Relaxed structures from a DFT study of Sb on Se's site in Bi2Se3 (R-3m)

They can include metastable forms and reference structures, such as a clean host or a free molecule. Learned potentials proposed many of the starting structures, and made any amorphous part.

A periodic cell (Bi20SbSe29, charge +5), relaxed in r2SCAN+rVV10 with forces of up to 0.13 eV/Å left:
50
Lattice="-10.3616 3.5894 0 -4.1447 -4.7858 -9.76 -6.217 -5.9823 9.76" pbc="T T T"
Bi -12.266 -2.263 -7.941
Bi -8.278 -2.288 -7.736
Se -14.515 -3.525 -6.586
Se -10.341 -3.487 -6.258
Se -6.228 -3.557 -6.175
Se -12.46 0.016 -6.186
Sb -14.495 -3.041 -4.102
Se -12.524 -4.662 -3.478
Se -16.434 -4.617 -3.488
Se -6.196 -1.129 -3.482
Se -8.246 -4.774 -3.385
Se -10.391 -1.22 -3.399
Bi -18.811 -6.095 -1.892
Bi -10.271 -6.08 -1.883
Bi -8.222 -2.309 -1.925
Bi -4.151 -2.201 -1.858
Bi -10.409 1.207 -1.911
Bi -14.461 -6.043 -1.771
Bi -6.374 -5.877 -1.59
Bi -12.225 -2.325 -1.595
Se -10.294 -10.663 -0.088
Se -8.293 -7.113 -0.076
Se -4.2 -0.057 -0.093
Se -12.404 -7.157 -0.025
Se -16.558 -7.092 0.022
Se -10.388 -3.576 0.011
Se -8.305 0.063 0.033
Se -14.528 -3.575 0.121
Se -6.256 -3.54 0.107
Se -12.411 0.049 0.082
Bi -10.353 -1.369 1.917
Bi -2.287 -1.076 1.884
Bi -12.444 -4.784 2.045
Bi -14.479 -1.157 1.989
Bi -6.31 -1.138 1.996
Bi -10.377 -8.369 2.115
Bi -8.219 -4.769 2.146
Bi -16.531 -4.743 2.075
Se -12.425 -2.389 3.537
Se -4.144 -2.277 3.51
Se -14.529 -5.963 3.613
Se -10.357 -5.96 3.588
Se -6.178 -5.934 3.609
Se -8.291 -2.368 3.592
Se -14.598 -3.593 6.227
Se -8.342 -7.166 6.288
Se -6.207 -3.571 6.252
Se -10.404 -3.52 6.271
Bi -8.332 -4.715 7.747
Bi -12.53 -4.702 7.76

A periodic cell (Bi38SbSe56, charge +5), relaxed in r2SCAN+rVV10:
95
Lattice="-4.1447 9.5717 -9.76 -14.5063 3.5894 0 -4.1447 11.9646 9.76" pbc="T T T"
Bi -16.507 12 -8.024
Bi -12.399 11.924 -7.84
Bi -8.336 11.971 -7.828
Se -4.157 7.159 -6.606
Se -14.511 10.751 -6.352
Se -6.242 10.746 -6.316
Se -10.377 10.763 -6.289
Se -16.586 14.317 -6.28
Se -12.483 14.326 -6.275
Se -8.308 14.347 -6.241
Sb -4.097 7.653 -4.104
Se -10.375 5.946 -3.521
Se -6.072 6.088 -3.51
Se -12.425 9.559 -3.483
Se -16.664 9.658 -3.48
Se -10.341 13.154 -3.503
Se -6.217 13.18 -3.467
Se -12.447 16.745 -3.485
Se -8.334 16.749 -3.508
Se -16.585 16.775 -3.45
Se -8.223 9.556 -3.443
Se -14.513 13.147 -3.39
Bi -10.381 8.373 -1.996
Bi -8.293 11.93 -1.955
Bi -6.259 15.588 -1.997
Bi -12.436 19.135 -1.953
Bi -8.326 19.144 -1.968
Bi -16.537 19.187 -1.952
Bi -8.458 4.667 -1.943
Bi -12.34 11.981 -1.937
Bi -14.476 15.584 -1.899
Bi -10.374 15.557 -1.943
Bi -18.631 15.731 -1.881
Bi -14.349 8.272 -1.844
Bi -4.133 4.673 -1.741
Bi -6.4 8.391 -1.584
Bi -16.333 12.024 -1.594
Se -10.319 3.624 -0.088
Se -12.471 7.19 -0.095
Se -18.668 17.8 -0.11
Se -6.233 3.613 -0.033
Se -2.063 3.588 -0.004
Se -8.283 7.164 -0.043
Se -10.372 10.72 -0.019
Se -14.521 10.772 -0.007
Se -6.249 10.758 0.05
Se -12.443 14.336 0.003
Se -8.287 14.307 -0.004
Se -10.375 17.938 -0.026
Se -14.525 17.957 -0.002
Se -20.73 21.549 -0.025
Se -16.607 21.538 -0.03
Se -12.483 21.572 -0.026
Se -4.148 7.16 0.078
Se -16.569 14.36 0.053
Bi -10.58 20.409 1.748
Bi -8.338 16.48 1.769
Bi -14.549 5.946 1.946
Bi -10.412 13.103 1.898
Bi -12.44 16.744 1.881
Bi -14.577 20.317 1.894
Bi -18.679 20.369 1.919
Bi -10.372 5.949 2.039
Bi -6.187 5.987 1.992
Bi -12.404 9.533 2.011
Bi -16.604 9.554 2.002
Bi -8.283 9.612 1.986
Bi -4.142 9.557 2.003
Bi -6.214 13.109 2.013
Bi -14.505 13.189 2.005
Bi -16.566 16.75 1.988
Se -10.37 15.497 3.424
Se -6.229 15.536 3.439
Se -12.458 19.166 3.417
Se -14.495 8.334 3.486
Se -10.38 8.348 3.518
Se -6.236 8.374 3.518
Se -12.43 11.928 3.503
Se -16.571 11.954 3.517
Se -8.311 11.956 3.51
Se -18.632 15.556 3.528
Se -14.492 15.575 3.499
Se -16.61 19.156 3.47
Se -14.524 10.736 6.243
Se -10.364 10.776 6.247
Se -16.61 14.312 6.227
Se -12.482 14.338 6.233
Se -6.245 10.763 6.257
Se -8.299 14.371 6.31
Se -18.668 17.951 6.256
Bi -16.633 16.693 7.739
Bi -14.56 13.082 7.77
Bi -6.228 13.143 7.795
Bi -10.408 13.165 7.769
Se -18.622 15.555 9.725

A periodic cell (Bi20SbSe29, charge +5), relaxed in r2SCAN+rVV10:
50
Lattice="-10.3616 3.5894 0 -4.1447 -4.7858 -9.76 -6.217 -5.9823 9.76" pbc="T T T"
Bi -8.605 -2.282 -7.857
Bi -12.552 -2.363 -7.77
Se -6.186 -3.427 -6.493
Se -10.394 -3.559 -6.253
Se -12.446 -0.061 -6.191
Se -14.731 -3.293 -6.027
Sb -5.157 -4.753 -4.556
Se -7.635 -4.878 -3.658
Se -6.151 -1.124 -3.499
Se -16.541 -4.807 -3.375
Se -12.417 -4.8 -3.401
Se -10.334 -1.284 -3.418
Bi -18.723 -6.042 -2.025
Bi -10.458 -6.145 -1.9
Bi -14.506 -6.013 -1.903
Bi -8.116 -2.332 -1.933
Bi -4.12 -2.239 -1.864
Bi -10.342 1.174 -1.928
Bi -12.247 -2.469 -1.794
Bi -6.19 -6.18 -1.554
Se -12.25 -7.168 -0.074
Se -8.269 -0.085 -0.096
Se -4.164 -0.08 -0.131
Se -20.687 -7.164 -0.015
Se -8.19 -7.155 -0.019
Se -16.686 -7.168 0.14
Se -6.193 -3.598 0.054
Se -10.412 -3.446 0.054
Se -12.411 0.01 0.051
Se -14.439 -3.711 0.185
Bi -2.154 -1.258 1.737
Bi -10.196 -8.344 1.915
Bi -6.267 -1.235 1.944
Bi -10.402 -1.297 1.953
Bi -14.475 -1.204 1.995
Bi -12.39 -4.848 2.078
Bi -8.18 -4.783 2.079
Bi -16.502 -4.74 2.058
Se -4.127 -2.35 3.442
Se -10.256 -6.017 3.549
Se -12.385 -2.418 3.546
Se -8.302 -2.367 3.529
Se -14.531 -6.047 3.572
Se -6.177 -5.936 3.607
Se -14.541 -3.611 6.199
Se -6.217 -3.58 6.209
Se -8.301 -7.217 6.264
Se -10.354 -3.575 6.254
Bi -8.307 -4.81 7.745
Bi -12.485 -4.714 7.765

A periodic cell (Bi38SbSe56, charge +5), relaxed in r2SCAN+rVV10 with forces of up to 0.10 eV/Å left:
95
Lattice="-4.1447 9.5717 -9.76 -14.5063 3.5894 0 -4.1447 11.9646 9.76" pbc="T T T"
Bi -8.587 12.048 -8.016
Bi -16.615 12.026 -7.878
Bi -12.527 11.936 -7.805
Se -6.205 11.006 -6.495
Se -14.584 10.731 -6.267
Se -10.405 10.776 -6.318
Se -8.329 14.33 -6.272
Se -12.474 14.329 -6.211
Se -16.578 14.37 -6.244
Se -4.432 7.583 -6.029
Sb -5.176 9.621 -4.606
Se -7.758 9.481 -3.666
Se -10.403 5.97 -3.516
Se -16.623 9.573 -3.472
Se -12.454 9.572 -3.512
Se -10.275 13.161 -3.475
Se -12.445 16.741 -3.479
Se -8.304 16.763 -3.492
Se -6.251 5.934 -3.355
Se -14.476 13.136 -3.431
Se -6.134 13.239 -3.448
Se -16.561 16.791 -3.438
Bi -8.383 4.75 -2.01
Bi -14.561 8.327 -2.004
Bi -10.52 8.334 -1.965
Bi -8.099 11.867 -2.041
Bi -10.358 15.531 -1.977
Bi -12.456 19.14 -1.972
Bi -8.307 19.161 -1.97
Bi -4.116 4.747 -1.909
Bi -12.33 11.976 -1.931
Bi -14.475 15.558 -1.891
Bi -6.218 15.658 -1.94
Bi -16.541 19.209 -1.93
Bi -16.405 11.92 -1.834
Bi -18.551 15.758 -1.798
Bi -6.261 8.151 -1.504
Se -12.325 7.247 -0.15
Se -14.615 10.803 -0.118
Se -10.298 10.77 -0.053
Se -18.647 17.85 -0.075
Se -6.317 3.62 0.039
Se -2.026 3.577 0.017
Se -8.312 7.198 -0.014
Se -6.215 10.761 0.027
Se -16.575 14.344 0.024
Se -12.422 14.331 -0.012
Se -14.521 17.944 -0.004
Se -10.37 17.981 0.031
Se -20.754 21.559 0.001
Se -16.622 21.557 -0.003
Se -12.501 21.58 -0.033
Se -10.489 3.586 0.109
Se -4.108 7.098 0.108
Se -8.269 14.401 0.052
Bi -10.55 20.289 1.689
Bi -14.413 6.065 1.777
Bi -10.41 13.106 1.901
Bi -14.528 13.168 1.946
Bi -8.344 16.533 1.852
Bi -12.479 16.709 1.897
Bi -14.603 20.304 1.907
Bi -10.35 5.939 2.048
Bi -16.589 9.527 2
Bi -4.109 9.546 1.999
Bi -12.336 9.588 1.952
Bi -8.262 9.627 1.979
Bi -6.206 13.091 2.009
Bi -16.571 16.723 1.962
Bi -18.708 20.382 1.966
Bi -6.227 6.016 2.063
Se -14.412 8.358 3.426
Se -10.378 15.495 3.437
Se -12.474 19.135 3.392
Se -10.377 8.403 3.506
Se -6.221 8.411 3.543
Se -16.55 11.945 3.513
Se -12.437 11.944 3.476
Se -8.305 11.97 3.51
Se -18.624 15.529 3.523
Se -14.503 15.534 3.49
Se -6.251 15.52 3.466
Se -16.623 19.141 3.475
Se -16.601 14.33 6.246
Se -18.69 17.917 6.225
Se -14.503 10.806 6.28
Se -10.372 10.797 6.252
Se -6.251 10.77 6.26
Se -12.484 14.368 6.257
Se -8.316 14.371 6.273
Bi -10.409 13.18 7.771
Bi -6.251 13.151 7.788
Bi -16.658 16.691 7.761
Bi -14.553 13.143 7.853
Se -18.652 15.561 9.743

A periodic cell (Bi38SbSe56, charge +4, atomic moments summing to 0.6 μB), relaxed in r2SCAN+rVV10:
95
Lattice="-4.1447 9.5717 -9.76 -14.5063 3.5894 0 -4.1447 11.9646 9.76" pbc="T T T"
Bi -16.515 11.914 -8.033
Bi -8.373 11.99 -7.865
Bi -12.417 11.956 -7.817
Se -14.522 10.743 -6.304
Se -10.355 10.768 -6.279
Se -6.196 10.777 -6.293
Se -8.263 14.35 -6.266
Se -12.434 14.392 -6.298
Se -4.133 7.327 -6.178
Se -16.638 14.318 -6.193
Sb -3.951 9.487 -4.799
Se -10.35 5.975 -3.482
Se -16.552 9.544 -3.46
Se -12.445 9.581 -3.488
Se -14.446 13.147 -3.459
Se -10.337 13.166 -3.46
Se -12.442 16.756 -3.461
Se -8.31 16.77 -3.502
Se -6.237 5.994 -3.409
Se -8.254 9.566 -3.424
Se -6.197 13.193 -3.429
Se -16.583 16.786 -3.418
Bi -8.31 4.725 -1.996
Bi -10.438 8.386 -1.967
Bi -16.465 11.942 -1.989
Bi -6.233 15.605 -2.01
Bi -8.294 19.165 -1.956
Bi -4.129 4.792 -1.902
Bi -14.485 8.355 -1.929
Bi -8.274 11.93 -1.929
Bi -12.374 11.979 -1.898
Bi -14.485 15.569 -1.881
Bi -10.372 15.567 -1.944
Bi -12.416 19.139 -1.923
Bi -16.514 19.212 -1.922
Bi -18.592 15.734 -1.778
Bi -6.351 8.287 -1.718
Se -14.599 10.818 -0.093
Se -18.66 17.855 -0.071
Se -14.487 3.591 -0.002
Se -6.211 3.594 0.037
Se -2.06 3.582 0.022
Se -12.402 7.165 0.001
Se -8.282 7.18 0.001
Se -4.157 7.185 0.007
Se -6.226 10.745 0.027
Se -10.336 10.752 0.003
Se -12.419 14.349 0.001
Se -16.58 14.351 -0.005
Se -14.507 17.946 -0.001
Se -10.344 17.956 0.028
Se -16.584 21.545 0.014
Se -12.422 21.546 0.028
Se -20.731 21.555 0.036
Se -10.375 3.61 0.052
Se -8.273 14.41 0.078
Bi -14.574 6.045 1.819
Bi -8.309 16.537 1.842
Bi -10.465 20.343 1.827
Bi -10.232 6.046 1.893
Bi -16.584 9.589 1.94
Bi -12.44 9.565 1.916
Bi -10.425 13.113 1.943
Bi -14.527 13.17 1.925
Bi -12.442 16.741 1.919
Bi -14.535 20.326 1.934
Bi -6.129 6.006 1.988
Bi -8.246 9.646 1.994
Bi -4.117 9.567 1.956
Bi -6.197 13.103 2.014
Bi -16.543 16.709 1.955
Bi -18.634 20.361 1.991
Se -14.506 8.376 3.44
Se -10.381 8.373 3.449
Se -6.191 8.395 3.508
Se -12.467 11.939 3.475
Se -16.558 11.962 3.487
Se -8.299 11.978 3.532
Se -18.612 15.533 3.513
Se -14.49 15.537 3.487
Se -10.361 15.516 3.457
Se -6.213 15.514 3.47
Se -16.577 19.127 3.488
Se -12.428 19.148 3.45
Se -14.492 10.79 6.276
Se -10.339 10.787 6.282
Se -6.224 10.773 6.279
Se -16.57 14.347 6.271
Se -12.423 14.331 6.262
Se -8.289 14.376 6.302
Se -18.651 17.943 6.269
Bi -14.507 13.146 7.821
Bi -10.345 13.173 7.834
Bi -6.208 13.164 7.805
Bi -16.598 16.734 7.796

A periodic cell (Bi20SbSe29, charge +4, atomic moments summing to 0.6 μB), relaxed in r2SCAN+rVV10:
50
Lattice="-10.3616 3.5894 0 -4.1447 -4.7858 -9.76 -6.217 -5.9823 9.76" pbc="T T T"
Bi -12.299 -2.296 -7.961
Bi -8.289 -2.32 -7.745
Se -14.54 -3.559 -6.654
Se -10.375 -3.499 -6.263
Se -6.239 -3.575 -6.203
Se -12.473 -0.004 -6.201
Sb -14.483 -2.976 -4.111
Se -16.424 -4.567 -3.47
Se -12.527 -4.638 -3.459
Se -6.22 -1.168 -3.494
Se -8.218 -4.801 -3.387
Se -10.419 -1.241 -3.401
Bi -18.806 -6.082 -1.896
Bi -10.251 -6.076 -1.875
Bi -8.247 -2.343 -1.936
Bi -4.173 -2.299 -1.881
Bi -10.412 1.188 -1.933
Bi -14.469 -6.044 -1.779
Bi -6.277 -5.86 -1.61
Bi -12.291 -2.336 -1.588
Se -10.3 -10.669 -0.102
Se -4.214 -0.069 -0.128
Se -12.431 -7.174 -0.03
Se -16.566 -7.101 -0.003
Se -8.331 -7.122 -0.037
Se -10.38 -3.617 0.017
Se -8.296 0.041 0.001
Se -14.523 -3.595 0.137
Se -6.242 -3.528 0.116
Se -12.44 0.054 0.057
Bi -10.348 -1.369 1.875
Bi -2.284 -1.086 1.861
Bi -12.44 -4.798 2.04
Bi -14.49 -1.164 1.994
Bi -6.306 -1.145 1.982
Bi -10.363 -8.371 2.062
Bi -16.552 -4.758 2.057
Bi -8.246 -4.781 2.104
Se -12.409 -2.386 3.523
Se -4.139 -2.285 3.506
Se -14.544 -5.976 3.591
Se -10.356 -5.976 3.581
Se -6.193 -5.941 3.588
Se -8.302 -2.361 3.566
Se -14.601 -3.592 6.227
Se -8.357 -7.2 6.283
Se -6.219 -3.578 6.256
Se -10.4 -3.523 6.256
Bi -12.521 -4.733 7.745
Bi -8.347 -4.742 7.742

A periodic cell (Bi38SbSe56, charge +4, atomic moments summing to 0.6 μB), relaxed in r2SCAN+rVV10:
95
Lattice="-4.1447 9.5717 -9.76 -14.5063 3.5894 0 -4.1447 11.9646 9.76" pbc="T T T"
Bi -16.49 12.003 -8.104
Bi -12.429 11.917 -7.852
Bi -8.336 11.964 -7.84
Se -4.109 7.201 -6.64
Se -14.526 10.733 -6.377
Se -6.245 10.724 -6.327
Se -10.384 10.762 -6.308
Se -16.613 14.27 -6.275
Se -12.497 14.316 -6.263
Se -8.301 14.328 -6.243
Sb -4.222 7.759 -4.116
Se -10.366 5.973 -3.546
Se -12.434 9.567 -3.48
Se -16.767 9.779 -3.505
Se -10.352 13.132 -3.493
Se -6.2 13.132 -3.476
Se -12.448 16.736 -3.499
Se -8.32 16.734 -3.531
Se -16.579 16.76 -3.453
Se -6.176 6.058 -3.402
Se -8.212 9.538 -3.426
Se -14.502 13.155 -3.4
Bi -8.415 4.676 -1.985
Bi -10.381 8.375 -2.001
Bi -8.286 11.925 -1.954
Bi -10.366 15.545 -1.966
Bi -6.233 15.559 -2.023
Bi -12.432 19.136 -1.974
Bi -8.309 19.136 -1.999
Bi -16.54 19.176 -1.961
Bi -12.367 11.966 -1.912
Bi -14.465 15.584 -1.9
Bi -18.609 15.673 -1.885
Bi -4.176 4.692 -1.75
Bi -14.373 8.295 -1.842
Bi -16.429 12.074 -1.704
Bi -6.41 8.362 -1.532
Se -10.323 3.618 -0.105
Se -12.498 7.198 -0.118
Se -18.665 17.79 -0.126
Se -10.37 17.935 -0.062
Se -20.717 21.515 -0.083
Se -12.476 21.567 -0.054
Se -6.234 3.605 -0.033
Se -2.064 3.588 -0.012
Se -8.323 7.147 0.006
Se -10.356 10.723 -0.006
Se -14.543 10.779 -0.003
Se -12.436 14.341 -0.005
Se -8.283 14.319 -0.014
Se -14.518 17.96 -0.013
Se -16.595 21.547 -0.05
Se -4.161 7.158 0.093
Se -6.241 10.764 0.066
Se -16.57 14.384 0.065
Bi -10.531 20.392 1.72
Bi -8.327 16.534 1.751
Bi -14.556 5.929 1.939
Bi -10.403 13.11 1.895
Bi -12.439 16.746 1.879
Bi -18.67 20.349 1.893
Bi -14.556 20.319 1.88
Bi -6.189 5.98 2.007
Bi -16.593 9.552 1.988
Bi -12.448 9.556 1.965
Bi -8.305 9.596 1.999
Bi -4.138 9.559 2.006
Bi -6.217 13.116 1.997
Bi -14.506 13.175 1.974
Bi -16.557 16.75 1.97
Bi -10.388 5.927 2.06
Se -10.353 15.523 3.408
Se -6.228 15.556 3.418
Se -12.431 19.168 3.398
Se -14.499 8.323 3.478
Se -10.403 8.339 3.504
Se -6.229 8.368 3.523
Se -12.432 11.935 3.486
Se -16.559 11.95 3.513
Se -8.311 11.968 3.507
Se -18.63 15.566 3.517
Se -14.482 15.575 3.485
Se -16.601 19.169 3.455
Se -14.506 10.737 6.224
Se -10.369 10.767 6.229
Se -6.242 10.767 6.234
Se -16.596 14.315 6.196
Se -12.458 14.332 6.199
Se -18.655 17.971 6.244
Se -8.303 14.399 6.291
Bi -14.54 13.1 7.748
Bi -16.606 16.7 7.706
Bi -10.4 13.159 7.752
Bi -6.223 13.159 7.767
Se -18.633 15.562 9.686

A periodic cell (Bi20SbSe29, charge +4, atomic moments summing to 0.6 μB), relaxed in r2SCAN+rVV10:
50
Lattice="-10.3616 3.5894 0 -4.1447 -4.7858 -9.76 -6.217 -5.9823 9.76" pbc="T T T"
Bi -12.48 -2.581 -7.958
Bi -8.42 -2.306 -7.727
Se -12.463 -0.076 -6.478
Se -6.172 -3.55 -6.254
Se -14.515 -3.599 -6.236
Se -10.424 -3.567 -6.232
Sb -13.642 -0.134 -4.226
Se -16.672 -4.799 -3.503
Se -12.498 -4.757 -3.514
Se -8.324 -4.818 -3.523
Se -2.174 -1.478 -3.498
Se -10.297 -1.255 -3.476
Se -6.18 -1.2 -3.386
Bi -18.761 -6.031 -1.964
Bi -10.445 -5.962 -2.028
Bi -14.609 -5.933 -1.971
Bi -6.387 -6.062 -1.913
Bi -8.243 -2.451 -1.929
Bi -12.3 -2.394 -1.943
Bi -10.336 1.131 -1.859
Bi -4.308 -2.182 -1.481
Se -12.49 -7.254 -0.076
Se -8.199 -7.082 -0.132
Se -10.481 -3.571 -0.097
Se -8.294 -0.07 0
Se -0.048 -0.022 -0.028
Se -16.593 -7.183 0.062
Se -14.535 -3.571 0.054
Se -6.257 -3.598 0.083
Se -12.438 -0.009 0.063
Se -4.188 0.04 0.052
Bi -10.523 -8.372 1.827
Bi -16.402 -4.633 1.839
Bi -8.296 -4.786 2.042
Bi -12.423 -4.722 1.999
Bi -10.389 -1.212 1.992
Bi -2.056 -1.225 1.991
Bi -14.493 -1.148 1.998
Bi -6.249 -1.237 2.077
Se -10.397 -6.02 3.482
Se -14.524 -5.921 3.524
Se -6.234 -5.94 3.528
Se -12.446 -2.402 3.558
Se -8.325 -2.412 3.571
Se -4.129 -2.37 3.563
Se -14.574 -3.62 6.257
Se -6.288 -3.627 6.251
Se -10.401 -3.546 6.275
Bi -12.489 -4.702 7.805
Bi -8.351 -4.634 7.883

A periodic cell (Bi38SbSe56, charge +4, atomic moments summing to 0.6 μB), relaxed in r2SCAN+rVV10:
95
Lattice="-4.1447 9.5717 -9.76 -14.5063 3.5894 0 -4.1447 11.9646 9.76" pbc="T T T"
Bi -16.635 11.762 -8.022
Bi -12.428 12.032 -7.838
Bi -8.334 11.953 -7.848
Se -16.527 14.306 -6.531
Se -4.127 7.193 -6.313
Se -14.516 10.777 -6.319
Se -10.377 10.775 -6.304
Se -6.166 10.796 -6.316
Se -12.419 14.387 -6.324
Se -8.257 14.358 -6.271
Sb -17.677 14.265 -4.257
Se -10.359 5.976 -3.503
Se -6.238 6.018 -3.461
Se -16.562 9.607 -3.459
Se -12.433 9.591 -3.508
Se -8.273 9.565 -3.461
Se -10.329 13.176 -3.478
Se -16.625 16.492 -3.474
Se -8.312 16.768 -3.514
Se -14.399 13.128 -3.427
Se -6.17 13.159 -3.389
Se -12.431 16.749 -3.439
Bi -8.335 4.723 -1.978
Bi -12.447 4.794 -1.96
Bi -14.482 8.361 -1.97
Bi -10.419 8.383 -1.994
Bi -6.265 15.592 -2.001
Bi -8.305 19.166 -1.96
Bi -4.149 4.844 -1.934
Bi -6.362 8.298 -1.871
Bi -16.404 11.952 -1.887
Bi -12.312 11.956 -1.898
Bi -8.297 11.983 -1.905
Bi -10.332 15.572 -1.911
Bi -12.425 19.151 -1.895
Bi -16.543 19.347 -1.868
Bi -14.405 15.526 -1.838
Bi -18.776 15.734 -1.488
Se -8.211 7.247 -0.059
Se -14.57 10.835 -0.08
Se -16.59 21.465 -0.077
Se -10.346 3.633 -0.009
Se -6.204 3.599 0.009
Se -2.085 3.614 -0.015
Se -12.405 7.197 -0.035
Se -4.141 7.205 0.019
Se -10.317 10.745 0.014
Se -12.409 14.349 0.005
Se -8.268 14.362 0.017
Se -14.521 17.939 -0.007
Se -18.658 17.966 0.017
Se -10.353 17.953 0.004
Se -20.711 21.488 -0.012
Se -12.436 21.559 0
Se -6.242 10.779 0.069
Se -16.572 14.374 0.054
Bi -14.636 6.057 1.752
Bi -10.204 6.081 1.826
Bi -6.092 6.011 1.931
Bi -16.589 9.599 1.938
Bi -12.417 9.561 1.925
Bi -10.375 13.154 1.926
Bi -8.335 16.704 1.924
Bi -12.43 16.769 1.919
Bi -14.49 20.332 1.927
Bi -10.368 20.345 1.905
Bi -8.266 9.637 2.028
Bi -4.121 9.586 1.989
Bi -14.509 13.185 1.971
Bi -6.243 13.173 2.039
Bi -16.538 16.736 2.007
Bi -18.643 20.356 2.055
Se -14.497 8.366 3.426
Se -10.367 8.393 3.468
Se -6.202 8.369 3.513
Se -12.426 11.946 3.46
Se -16.555 11.969 3.505
Se -8.308 11.987 3.55
Se -10.377 15.544 3.473
Se -18.638 15.568 3.522
Se -14.471 15.56 3.51
Se -6.225 15.577 3.523
Se -16.547 19.156 3.511
Se -12.42 19.159 3.466
Se -14.504 10.812 6.283
Se -10.352 10.811 6.309
Se -6.236 10.769 6.278
Se -16.599 14.371 6.257
Se -12.429 14.352 6.259
Se -8.284 14.406 6.281
Se -18.66 17.948 6.258
Bi -14.53 13.198 7.787
Bi -10.307 13.219 7.834
Bi -6.219 13.166 7.802
Se -18.645 15.557 9.725

A periodic cell (Bi20SbSe29, charge +4, net moment 1 μB), relaxed in HSE06:
50
Lattice="-10.3616 3.5894 0 -4.1447 -4.7858 -9.76 -6.217 -5.9823 9.76" pbc="T T T"
Bi -12.47 -2.498 -7.916
Bi -8.494 -2.309 -7.942
Se -14.535 -3.551 -6.265
Se -10.383 -3.577 -6.349
Se -6.066 -3.575 -6.222
Se -12.588 -0.113 -6.137
Sb -14.536 -1.036 -4.786
Se -6.213 -1.169 -3.476
Se -16.582 -4.801 -3.429
Se -12.422 -4.77 -3.417
Se -8.268 -4.821 -3.419
Se -10.375 -1.256 -3.383
Bi -18.735 -6.018 -2.022
Bi -14.533 -5.98 -1.957
Bi -10.392 -6.046 -1.96
Bi -4.139 -2.298 -1.976
Bi -8.188 -2.403 -1.903
Bi -10.373 1.227 -1.905
Bi -6.382 -6.052 -1.791
Bi -12.211 -2.47 -1.791
Se -8.191 -7.146 -0.073
Se -4.144 -0.102 -0.098
Se -20.699 -7.156 -0.02
Se -10.437 -3.553 -0.04
Se -6.216 -3.595 0.001
Se -12.438 0.024 0.041
Se -8.301 0.004 0.013
Se -16.553 -7.184 0.107
Se -12.382 -7.19 0.058
Se -14.577 -3.648 0.152
Bi -2.09 -1.285 1.8
Bi -10.405 -8.309 1.857
Bi -16.391 -4.655 1.917
Bi -10.359 -1.259 1.941
Bi -6.222 -1.225 1.928
Bi -12.407 -4.813 2.02
Bi -8.174 -4.771 2.02
Bi -14.441 -1.146 1.977
Se -14.518 -6.006 3.475
Se -10.315 -5.997 3.469
Se -6.171 -5.917 3.525
Se -12.408 -2.378 3.499
Se -8.275 -2.387 3.486
Se -4.099 -2.343 3.459
Se -6.218 -3.609 6.247
Se -8.301 -7.141 6.304
Se -14.544 -3.623 6.261
Se -10.377 -3.572 6.302
Bi -12.468 -4.763 7.791
Bi -8.309 -4.77 7.83

A periodic cell (Bi20SbSe29, charge +2, net moment 1 μB), relaxed in HSE06:
50
Lattice="-10.3616 3.5894 0 -4.1447 -4.7858 -9.76 -6.217 -5.9823 9.76" pbc="T T T"
Se -14.495 -1.2 -9.753
Bi -8.443 -2.372 -7.92
Bi -12.478 -2.459 -7.818
Se -14.514 -3.664 -6.294
Se -10.392 -3.606 -6.331
Se -12.501 -0.055 -6.193
Se -5.982 -3.678 -6.062
Sb -4.24 -4.55 -4.345
Se -8.332 -4.829 -3.468
Se -6.266 -1.114 -3.525
Se -16.593 -4.834 -3.445
Se -12.405 -4.815 -3.422
Se -10.395 -1.243 -3.411
Bi -4.168 -2.344 -2.188
Bi -6.259 -5.988 -2.064
Bi -10.357 -6.07 -1.913
Bi -18.708 -5.996 -1.949
Bi -14.488 -5.986 -1.912
Bi -8.222 -2.391 -1.919
Bi -10.378 1.211 -1.898
Bi -12.258 -2.498 -1.82
Se -10.443 -3.57 -0.111
Se -6.236 -3.592 -0.053
Se -8.239 -7.167 -0.029
Se -12.453 0.03 -0.003
Se -8.302 0.001 -0.023
Se -4.128 0.052 0.035
Se -16.499 -7.208 0.144
Se -12.419 -7.178 0.053
Se -14.588 -3.611 0.068
Bi -10.287 -8.334 1.926
Bi -8.193 -4.774 1.937
Bi -16.495 -4.699 1.941
Bi -2.055 -1.276 1.899
Bi -14.463 -1.16 1.887
Bi -10.376 -1.221 1.911
Bi -6.204 -1.226 1.874
Bi -12.464 -4.814 1.971
Se -10.328 -5.957 3.443
Se -12.444 -2.359 3.449
Se -8.272 -2.386 3.432
Se -4.134 -2.377 3.437
Se -14.531 -5.932 3.472
Se -6.2 -5.899 3.469
Se -8.271 -7.103 6.27
Se -6.202 -3.651 6.301
Se -14.515 -3.604 6.323
Se -10.365 -3.581 6.327
Bi -12.438 -4.776 7.852
Bi -8.323 -4.784 7.892

A periodic cell (Bi20SbSe29, net moment 1 μB), relaxed in HSE06:
50
Lattice="-10.3616 3.5894 0 -4.1447 -4.7858 -9.76 -6.217 -5.9823 9.76" pbc="T T T"
Bi -12.433 -2.406 -7.823
Bi -8.298 -2.424 -7.831
Se -14.507 -3.592 -6.316
Se -10.368 -3.595 -6.312
Se -6.201 -3.607 -6.291
Se -12.45 -0.028 -6.258
Sb -14.493 -1.206 -3.851
Se -8.328 -4.799 -3.462
Se -10.326 -1.205 -3.472
Se -6.243 -1.179 -3.465
Se -16.6 -4.824 -3.441
Se -12.422 -4.825 -3.439
Bi -6.241 -5.967 -2.058
Bi -12.393 -2.37 -2.054
Bi -4.141 -2.384 -2.052
Bi -18.662 -5.991 -1.886
Bi -14.516 -5.967 -1.883
Bi -10.366 -5.994 -1.885
Bi -8.271 -2.391 -1.894
Bi -10.376 1.208 -1.9
Se -16.567 -7.182 0.031
Se -12.43 -7.168 0.031
Se -8.293 -7.198 0.027
Se -14.535 -3.599 0.022
Se -10.323 -3.606 0.018
Se -6.213 -3.594 -0.021
Se -12.43 -0.002 -0.019
Se -8.296 -0.001 -0.012
Se -4.141 0.054 0.042
Se -10.361 3.578 0.005
Bi -10.334 -8.364 1.935
Bi -12.436 -4.777 1.909
Bi -8.276 -4.775 1.884
Bi -16.542 -4.749 1.925
Bi -14.493 -1.195 1.887
Bi -10.376 -1.212 1.889
Bi -6.206 -1.219 1.892
Bi -2.08 -1.213 1.889
Se -10.354 -5.967 3.434
Se -6.176 -5.955 3.434
Se -14.497 -5.94 3.44
Se -12.428 -2.364 3.429
Se -8.286 -2.381 3.413
Se -4.142 -2.384 3.425
Se -8.273 -7.144 6.297
Se -14.51 -3.594 6.343
Se -10.366 -3.585 6.345
Se -6.219 -3.61 6.351
Bi -12.438 -4.773 7.86
Bi -8.304 -4.776 7.866
